We ran PBE on spinel cadmium chromite in Fd-3m, no. 227 (alternating spin-up and spin-down (001) planes) (remark: doubtful: it includes the strain energy of another functional's geometry) and found that its energy relative to the ferromagnetic start is 4.84 meV per Cr atom. We ran PBEsol on orthorhombic YSc2In2N5 in Imm2, no. 44 and found that its calculated band gap is 0.92 eV. We ran PBEsol on rhombohedral yttrium oxyfluoride in R-3m, no. 166 (-1.2% (0001) biaxial strain) and found that its volume is 12.6 Å³ per atom. When unstrained YOF (R-3m) is measured, the volume is 13.10 Å³/atom (diffraction). When tetragonal ordered BaZr0.5Ti0.5O3 in P4/mmm, no. 123 (+1.5% [110] uniaxial strain) is calculated with rigid-ion Morse (force field), the volume is 14.0 Å³ per atom. When CdO in F-43m (-1.5% biaxial strain in the (001) plane) is calculated with LDA (remark: without LO-TO splitting), the top optical phonon is 372 cm⁻¹. When unstrained CdO (rocksalt, Fm-3m) is measured, the highest zone-centre phonon is 262 cm⁻¹ (infrared measurements). We ran PBE+U on K3PdCoO4 in Cmcm and found that its lattice constant a is 6.158 Å, its lattice constant b is 9.399 Å and its lattice constant c is 11.05 Å. We ran r2SCAN on SiSn in Cm and found that its lattice constant a is 14.04 Å, its lattice constant b is 4.210 Å, its lattice constant c is 6.021 Å, its density is 4.533 g/cm³, its mean distance to the nearest neighbour is 2.493 Å and its β of the conventional cell is 115.0 °. When cubic PbHfO3 in Pm-3m is calculated with rev-vdW-DF2 (remark: doubtful), the hole mass (harmonic mean over directions) is 1.835 m_e.